Simulation summary

According to r²SCAN+D3(BJ), CsBrF2 (P63/mmc) (remark: without LO-TO splitting) has a top zone-centre optical mode of 498 cm^-1.
At the rVV10 level, Cd2O2PbS2Sr (P3m1) (remark: without LO-TO splitting) shows a top zone-centre optical mode of 489 cm^-1.
According to PET-OMat-S (machine-learned potential), AuLa3S6 (P-1) (-1.2% equibiaxial strain in (001)) (remark: without LO-TO splitting) has a top zone-centre optical mode of 335 cm^-1.
According to DFT-r2SCAN, AlCo2Ge2 (P-3m1) (remark: without LO-TO splitting) has a top zone-centre optical mode of 360 cm^-1.
At the DFT-r2SCAN level, CuLaO2 (P63/mmc) (remark: without LO-TO splitting) shows a top zone-centre optical mode of 710 cm^-1. Experimentally, CuLaO2 (3-layer polytype, R-3m) has a highest zone-centre phonon of 652 cm⁻¹ (powder, Raman).
At the rVV10 level, Bi3ScS3Te3 (Pm) (remark: without LO-TO splitting) shows a top zone-centre optical mode of 248 cm^-1.
According to rVV10, ZrHf2SSe5 (P3m1) (-1.5% uniaxial strain along [11-20], other dimensions held) (remark: without LO-TO splitting) has a top zone-centre optical mode of 305 cm^-1.
According to DFT (LDA), Mo2SSeTe2 (R3m) (remark: without LO-TO splitting) has a top zone-centre optical mode of 416 cm^-1.
According to DFT-HSE06, CaCs2F2H2 (I4/mmm) (remark: without LO-TO splitting) has a top zone-centre optical mode of 901 cm^-1.
At the DFT-r2SCAN level, Cu5S2SeTe2 (R3m) (remark: without LO-TO splitting) shows a top zone-centre optical mode of 339 cm^-1.
At the DFT-r2SCAN level, CdHgSe3Zn (Cc) (+1% [010] uniaxial strain) (remark: without LO-TO splitting) shows a top zone-centre optical mode of 205 cm^-1.
At the SevenNet-0 (machine-learned potential) level, CdSe3TeZn3 (P3m1) (remark: without LO-TO splitting) shows a top zone-centre optical mode of 203 cm^-1.